Computed values

Compound  Symmetry  System  experiment  Theory  Remark  E_vac − E_VBM [eV]
Ba2SnPbO6  I4/m  (100) surface, 11.8 Å film  -  DFT (PBEsol)  -  5.97
ordered NbAs0.5P0.5(010) surface  Imm2  3.4 Å film  -  DFT-LDA  -  5.12
β-GaSe  P6_3/mmc  2D form, 1 layer  GaSe (phase not stated): ionisation energy = 5.4 eV  HSE06+D3(BJ)  -  6.34
HfO2  P42/nmc  (100) surface, 5.4 Å film  -  PW91  -  4.96
ordered W0.5Mo0.5Se2  -  2D form  -  DFT (PBE)  -  5.16
chalcopyrite MgSiAs2(110) surface  -  8.4 Å film  -  r2SCAN meta-GGA  -  5.41
hexagonal-diamond Ge(11-20) surface  -  4.0 Å film, hydrogen-capped  -  HSE06 hybrid DFT  -  5.86
ordered MoS1.5Te0.5  -  2D form  -  DFT-LDA  -  5.68
α-quartz SiO2(0001) surface  P3_121  5.5 Å film  SiO2 (amorphous): ionisation energy = 9.4 eV  r2SCAN meta-GGA  -  8.59
Na3Cu2F5(110) surface  I4/mmm  9.5 Å film  -  PBE+U+D3(BJ)  -  4.51
ordered SnSe0.5S1.5  -  2D form  -  HSE06@PBE  -  7.03
beta-LiGaO2(100) surface  -  13.5 Å film  -  LAK  -  6.01
ordered Mg0.5Zn0.5Se(11-20) surface  P3m1  4.1 Å film  -  DFT (PBEsol)  -  6.25
ScInAlN3(11-20) surface  P3m1  9.4 Å film  -  DFT (PBE)  -  4.51
LiYNCl(11-20) surface  R3m  3.5 Å film  -  HSE06@PBE  -  4.36
MoSeTe  -  2D form  -  rSCAN  doubtful  5.75
CdZn2S2Se  Imm2  (100) surface, 6.0 Å film  -  PBE+D4  -  5.79
monoclinic InGaO3(100) surface  -  12.7 Å film  -  TPSS  -  6.69
ZnTe(110) surface  F-43m  17.3 Å film  ionisation energy = 5.76 eV ((110) face)  r2SCAN meta-GGA  -  5.40
trigonal Li2ZrF6(10-10) surface  -  4.3 Å film  -  LAK  -  9.25
ordered Si0.5Ge0.25Sn0.25(11-20) surface  P3m1  8.1 Å film, hydrogen-capped  -  DFT (PBEsol)  -  4.66
GaBSb2(11-20) surface  R3m  4.0 Å film  -  r2SCAN meta-GGA  -  5.22
romarchite (SnO)  -  2D form, 1 layer  SnO (P4/nmm): ionisation energy = 4.65 eV (film, p-type, measured in air, photoelectron spectroscopy in air)  PBEsol+D3  -  5.27
Rb2KScH6  Fm-3m  (110) surface, 13.0 Å film  -  DFT (PBEsol)  -  4.62
Sn2GeSSe5  Cm  sheet, 1 layer  -  DFT-LDA  doubtful  6.19
CdHfO3  C2/m  (001) surface, 21.2 Å film  -  DFT (PBE)  -  6.15
TiGeO4(010) surface  Cmmm  6.4 Å film  -  DFT (PBE)  -  7.85
ordered Mg0.75Zn0.25O(110) surface  P4/mmm  10.6 Å film  -  DFT (PBE)  -  4.61
Zn2STe  R3m  (11-20) surface, 8.1 Å film  -  revTPSS  -  5.51
InGaS2  R3m  sheet, 2 layers  -  SCAN  doubtful  6.65
trigonal K2GeF6(10-10) surface  -  9.7 Å film  -  HSE06@PBE  -  9.23
α-quartz-type BeF2(0001) surface  -  7.0 Å film  -  DFT (PBE)  -  8.94